Calculated properties

According to optB88-vdW, ordered Ta₀.₄Nb₀.₆N (C2/m, monoclinic) (external pressure of 16 GPa) has a calculated band gap of 0.00 eV.
According to GGA-PBEsol, AlGaPSb (P3m1, trigonal) (shear strain of +1.12% between the [11̄00] and [0001] directions) has a calculated band gap of 0.00 eV.
At the GGA-PBEsol level, Fe2PdCu (P3m1) shows a calculated band gap of 0.00 eV.
According to TPSS, Zn₂Mg₆Te₇Se (Imm2, orthorhombic) (-2.25% equibiaxial strain in (001)) has a calculated band gap of 0.66 eV.
Experimentally, unstrained CrSb2 (marcasite/loellingite type, Pnnm) has a band gap of 0.14 eV (200 to 260 K, thermal gap, from slope Eg/2kT, resistivity vs temperature). According to r²SCAN, CrSb2 (Fdd2) (-1.5% biaxial strain in the (010) plane) has a calculated band gap of 0.00 eV.
According to rev-vdW-DF2, RuFe₇ (P6̄m2, hexagonal) (external pressure of 8 GPa) (remark: doubtful) has a calculated band gap of 0.00 eV.
According to GGA-PBEsol, a two-dimensional crystal of Hf₃S₅Se (both in-plane lattice constants changed by +0.75%) has a calculated band gap of 1.07 eV.
At the r²SCAN level, ZnPbSeTe (Fmmm, orthorhombic) (external pressure of 6 GPa) shows a calculated band gap of 0.00 eV.
When CuScO2 (phase not stated) is measured, the band gap is 3.5 eV. According to GGA-PBEsol, CuScO₂ (P3m1, trigonal) has a calculated band gap of 1.20 eV.
At the LDA level, GeCdSeTe (P6̄m2, hexagonal) (in the GeZnSeTe lattice) shows a calculated band gap of 0.00 eV.
At the LAK level, Sc3InN4 (P4/mmm) shows a calculated band gap of 0.93 eV.
According to GGA-PBEsol, Cd₉ScLu₂ (P3̄m1, trigonal) (in the Lu₂ScIn₉ lattice) has a calculated band gap of 0.00 eV.
When SiO2 (amorphous) is measured, the band gap is 9.3 eV (photoconductivity). According to HSE06@PBE, SiO2 (I-4m2) has a calculated band gap of 7.46 eV.
According to LDA, Au₂La (P6/mmm, hexagonal) has a calculated band gap of 0.00 eV.
At the HSE03 level, Lu4AlNbO10 (Cc) (+4.5% biaxial strain in the (001) plane, other dimensions held) shows a calculated band gap of 4.90 eV.
Measurements on unstrained HfO2 (P21/c) find a band gap of 5.9 eV. According to HSE06@PBE, t-hafnium(IV) oxide (-1% [001] uniaxial strain) has a calculated band gap of 6.43 eV.